ordered Hf0.5Ti0.5O2 (I-4m2), niobium atom occupying a titanium lattice site, site fraction 1/5; DFT-PBE (remark: doubtful); total magnetization of the cell 0.111 μ_B; largest atomic spin magnetic moment 0.030 μ_B
LiAsSe2 (C2/m); DFT-r2SCAN; theoretical minimum vertical band gap 0.511 eV [measured: LiAsSe2 (Cc): optical gap = 1.06 eV (at an unstated temperature)]
TiIrSi2 (Pmn21), (100) surface, 3.9 Å film; DFT-PBEsol; average distance from each atom to its closest neighbor 2.438 Å; extent of the slab's atomic coordinates along the surface normal 2.314 Å; shortest interatomic distance d_min 2.406 Å
ordered CdSe0.5Te0.5 (R3m), sulfur atom occupying a selenium lattice site, site fraction 1/7; DFT-PBEsol; ΔE_sub 0.0 eV
InGaSSe (R3m), 2D form, 3-layer slab; DFT-HSE06 (remark: doubtful); electron affinity χ 4.4 eV
NaLaS2 (I41/amd), (110) surface, 6.1 Å film; PET-OMAD-S (machine-learned potential); surface energy γ 0.7 J/m²
Mo5As4 (I4/m), neutral vacancy on the arsenic sublattice, 27-atom cell, Mo-rich growth conditions; DFT-PBEsol; ΔEf 2.4 eV
B27 TiSi (001) surface, 9.9 Å thick film; rev-vdW-DF2; density of states N(E) averaged over approximately EF ± 0.2 eV 0.837 states/eV per atom
HfGeSi4N8 (I-4); GFN1-xTB (tight binding) (remark: doubtful: the cell is unstable against strain in DFT); B0 172 GPa
ordered W0.5Mo0.5S2 (Pmma), 2D form, 3-layer slab; PBE+D3(BJ); average distance from each atom to its closest neighbor 2.403 Å; z_max − z_min of the atomic positions 15.29 Å; average interlayer spacing 6.072 Å
C14 Mg2Y (P63/mmc), (10-10) surface, 15.6 Å film; DFT-r2SCAN; density of states N(E) averaged over approximately EF ± 0.2 eV 0.976 states/eV per atom
hcp Ag (P63/mmc), (0001) surface, 7.2 Å film; DFT (LDA) (remark: doubtful: it includes the strain energy of another functional's geometry); surface energy γ 1.2 J/m² [measured: Ag (Fm-3m): mean surface energy = 1.13 J/m² (solid-vapor)]
ordered Ta0.75Nb0.25C (Cmmm); DFT-r2SCAN; density of states N(E) averaged over approximately EF ± 0.4 eV 0.313 states/eV per atom
ordered AlSb0.5P0.5 (11-20) surface (R3m), 6.2 Å thick film; DFT-PBEsol; work function φ 5.1 eV
ordered In0.5Al1.5O3 (R3), neutral vacancy on the aluminum sublattice (site 2 of 3), cell size N_atoms = 40; RPBE+D3; theoretical max. energy gap near EF 3.170 eV; theoretical energy separation between the highest filled and lowest empty states 0.000 eV
GaSc2BN4 (Aem2); DFT-PBE; V/N 11 Å³/atom
NaBiS2 (11-20) surface (R-3m), 12.2 Å thick film; HSE06@PBE; electron affinity χ 2.9 eV
wurtzite SiC (10-10) surface, 8.0 Å layer with hydrogen surface passivation; HSE06@PBE; theoretical minimum vertical band gap 4.234 eV [measured: bulk SiC (cubic, F-43m): smallest direct gap = 6.0 eV (300 K)]
tetragonal HfO2, fluorine atom occupying an oxygen lattice site, 25% F-doped; DFT-HSE06; theoretical energy separation between the highest filled and lowest empty states 0.049 eV
Sn2Si2CGe3 (Pmm2), gallium atom occupying a tin lattice site (next to 2 C), 25% Ga-doped; MS2; density of states N(E) averaged over approximately EF ± 0.4 eV 0.148 states/eV per atom
ordered Ga0.5Al0.5Sb (11-20) surface (R3m), 8.6 Å thick film; DFT-PBE; ionization energy 4.5 eV
SnBiSbTe4 (R3m), 2D form, 1L; rev-vdW-DF2; cleavage energy Ecl 0.3 J/m²
Co2CuAl (001) surface (C2/c), 4.1 Å thick film; MACE-MPA-0 (machine-learned potential); surface energy γ 1.6 J/m²
GaS, 2D form; PBE+D3(BJ); ionization energy 6.3 eV